| Crystal | Symmetry | Case | Theory | Remark | Volume [Å³/atom] | measured |
|---|---|---|---|---|---|---|
| lutetium scandium antimonide (Lu3ScSb4) | #221 | uniaxial strain ∥ [111]: +3% | DFT-PBEsol | - | 26.6 | - |
| AgMn2SbTe4 | #121 | - | DFT-r2SCAN | not the ground state | 34.4 | - |
| C14H10 | P21 | at 3 GPa | r2SCAN+D3(BJ) | - | 8.1 | C14H10 (P21) at ambient pressure: volume 10.09 Å³/atom (diffraction) |
| iridium nitride (IrN2) | #14 | - | PET-MAD-S 1.6 (machine-learned potential) | - | 9.2 | - |
| CdZn3Te4 | I-42m | - | DFT-HSE06 | - | 30.5 | - |
| Hf4CuAl | P4/mmm | - | DFT-r2SCAN | - | 19.3 | - |
| Al5NAs2Sb2 | #8 | - | MS-B86bl | - | 23.5 | - |
| intermetallic CdGa2 | #139 | - | DFT-HSE06 | doubtful: it relaxed to a cell whose proportions differ from the given one's by over 8% | 20.1 | - |
| La5As4Sb | I4/mmm | - | DFT-r2SCAN | - | 30.9 | - |
| intermetallic BaAg2Pd | #63 | - | SG4 | - | 23.8 | - |
| Ba2TlSbO6 | #148 | - | DFT (LDA) | - | 14.7 | - |
| cadmium tin zinc selenide (CdSnZnSe3) | #156 | - | rMS-RPBEl | - | 23.1 | - |